Computed values

At the TASK level, tetragonal Lu3O4Br in P4/mmm, #123 (remark: doubtful) shows a harmonic mean of the directional hole effective masses of 1.180 m_e. According to r2SCAN meta-GGA, monoclinic Ti2V3C4 in C2/m, #12 has an average DOS within approximately ±0.2 eV of the Fermi level of 0.413 states/eV per atom. According to r2SCAN meta-GGA, monoclinic Ba2Ag5BiSe5S in Cm, #8 has a computed electronic band gap of 1.15 eV. According to DFT (PBEsol), rhombohedral MgZnSe2 in R3m, #160 has a ΔE_f of -0.92 eV atom⁻¹. At the r2SCAN meta-GGA level, tetragonal GaAl2N3 in I4/mmm, #139 (+1.6% biaxial strain in the (001) plane) shows a computed electronic band gap of 3.23 eV. As measured, GaAl2N3 (alloy, P63mc) has a band gap of 4.87 eV (film, optical transmittance and reflectance). At the r2SCAN meta-GGA level, cubic Ti3SnH in Pm-3m, #221 shows a unit-cell edge length a of 4.162 angstrom, a mass density of 6.067 g/cm3 and a mean nearest-neighbour distance of 2.253 angstrom. At the HSE06 hybrid DFT level, rhombohedral Mg3ZnS4 in R3m, #160 shows a computed electronic band gap of 3.91 eV. According to r2SCAN meta-GGA, monoclinic molybdenum diphosphide (MoP2) in C2/m, #12 has a ΔE_f of -0.52 eV atom⁻¹.